First-principles data

[HSE06] Bi12PdTa3O27F (P1): computed lowest direct bandgap = 2.30 eV
[HSEsol] LiZnGa3As4 (No. 23): computed lowest direct bandgap = 1.23 eV, computed electronic band gap Eg with SOC included = 1.13 eV, volumetric mass density = 5.23 g/cc, decomposition energy (negative if stable) = 53 meV/atom
[HSE06] In6RuSi2O8 (No. 225): computed lowest direct bandgap = 1.37 eV, computed electronic band gap Eg with SOC included = 1.01 eV
[HSE06] tetragonal Tb2Ge2O7 (remark: 4f levels left out): computed lowest direct bandgap = 5.75 eV, computed electronic band gap Eg with SOC included = 5.73 eV
[HSE06] LiMg2CdAlS5 (No. 9): computed lowest direct bandgap = 3.78 eV
[HSE06] Tm3B5O12 (No. 53) (remark: 4f levels left out): computed lowest direct bandgap = 7.25 eV
[HSE06] ZnAl2GeN4 (No. 82): computed lowest direct bandgap = 4.10 eV
[HSE06] PbWO4 (No. 198): computed lowest direct bandgap = 5.80 eV [experimental value: PbWO4 (I41/a): optical gap 4.3 eV (exciton peak from polarized reflectivity)]
[HSE06] B2 RbH: computed lowest direct bandgap = 4.34 eV [experimental value: RbH (Fm-3m): optical gap 4.91 eV (at an unstated temperature, by optical transmission)]
[HSE06] TlCdB5O10 (No. 14): computed lowest direct bandgap = 2.98 eV
[HSE06] InAlO3 (No. 194): computed lowest direct bandgap = 4.39 eV
[HSE06] ScGa4N5 (Cmc21): computed lowest direct bandgap = 3.69 eV, computed electronic band gap Eg with SOC included = 3.67 eV
[HSE06] Na3Ba2AgTe4 (No. 164): computed lowest direct bandgap = 2.61 eV, computed electronic band gap Eg with SOC included = 2.34 eV
[HSE06] rock salt YN (No. 225): computed lowest direct bandgap = 1.56 eV [experimental value: smallest direct gap 1.45 eV (powder, optical absorption edge)]
[HSE06] LaAsN2 (No. 14): computed lowest direct bandgap = 1.88 eV, computed electronic band gap Eg with SOC included = 1.70 eV
[HSE06] Sr2ZnO3 (No. 71): computed lowest direct bandgap = 2.47 eV, computed electronic band gap Eg with SOC included = 2.41 eV
[HSE06] LiCa4B3N6 (No. 229): computed lowest direct bandgap = 4.19 eV
[HSE06+D3] Bi2S3 (No. 166): computed lowest direct bandgap = 1.52 eV, computed electronic band gap Eg with SOC included = 0.81 eV, volumetric mass density = 6.33 g/cc, decomposition energy (negative if stable) = 82 meV/atom [experimental value: Bi2S3 (Pnma): smallest direct gap 1.7 eV (electrodeposited film), band gap 1.3 eV (direct), density 7 g/cm³]
[r2SCAN] Zr3SnO8 (No. 115): computed lowest direct bandgap = 4.26 eV
[HSE06] Ca4GeTe2 (No. 122): computed lowest direct bandgap = 1.78 eV, computed electronic band gap Eg with SOC included = 1.50 eV
[HSE06] MgAl2GeP4 (No. 31): computed lowest direct bandgap = 2.49 eV, computed electronic band gap Eg with SOC included = 2.04 eV
[r2SCAN+U] PbV2O7 (No. 163): computed lowest direct bandgap = 2.86 eV
[HSE06] Ag2ZnNiO4 (C2/c): computed lowest direct bandgap = 1.75 eV
[HSE06] zinc blende CdTe: computed lowest direct bandgap = 1.52 eV, computed electronic band gap Eg with SOC included = 1.22 eV [experimental value: band gap 1.49 eV (300 K), band gap 1.45 eV (bulk)]
[r2SCAN+rVV10] Rb2Na2Bi2Si2O7(CO3)2 (C2): computed lowest direct bandgap = 4.14 eV
[HSE06] Sr2Be2O3Te (P-6): computed lowest direct bandgap = 3.54 eV, volumetric mass density = 4.00 g/cc
[HSE06+D3] LaTiO2N (No. 19): computed lowest direct bandgap = 2.67 eV, computed electronic band gap Eg with SOC included = 2.64 eV, volumetric mass density = 6.52 g/cc, decomposition energy (negative if stable) = -9 meV/atom
[HSE06] KCa13Sb7 (No. 129): computed lowest direct bandgap = 0.47 eV
[HSE06] VP2O7 (No. 15): computed lowest direct bandgap = 4.29 eV
[HSE06] Tl2ZnB2O5 (C2): computed lowest direct bandgap = 3.80 eV
[HSE06] MgBe2(PO4)2 (No. 146): computed lowest direct bandgap = 7.53 eV
[HSE06+D3] KMg2BiTe (No. 62): computed lowest direct bandgap = 1.49 eV